{"compound": "LaAg2In", "space_group": "Fm-3m", "system": "+3% biaxial strain in the (110) plane", "method": "SCAN", "calculated energy band gap [eV]": 0.0}
{"compound": "YSc2N3", "space_group": "Immm", "system": "at 2 GPa", "method": "GGA-PBE", "remark": "doubtful: the gap is so narrow that the bands may be crossed or inverted", "calculated energy band gap [eV]": 0.0}
{"compound": "W2S3Te", "space_group": "P-3m1", "method": "HSE06@PBE", "calculated energy band gap [eV]": 0.7}
{"compound": "TlMo3Te3", "space_group": "P63/m", "system": "(10-10) in-plane biaxial strain of -1.5%", "method": "GGA-PBE", "calculated energy band gap [eV]": 0.0}
{"compound": "In2Ag", "space_group": "P6/mmm", "method": "GGA-PBEsol", "calculated energy band gap [eV]": 0.0, "experiment": "In2Ag (C16, I4/mcm): band gap 0 eV (a metal, no gap)"}
{"compound": "10H-ZnS", "space_group": "P63mc", "method": "PBE+D3", "calculated energy band gap [eV]": 2.0, "experiment": "ZnS (phase not stated): band gap 3.6 eV (bulk)"}
{"compound": "SnSSe", "space_group": "P-3m1", "method": "HSEsol", "calculated energy band gap [eV]": 1.2, "experiment": "SnSSe (alloy, P-3m1): band gap 1.59 eV (nanostructure, diffuse reflectance)"}
{"compound": "AlBN2", "space_group": "C2/m", "method": "r²SCAN", "calculated energy band gap [eV]": 3.4}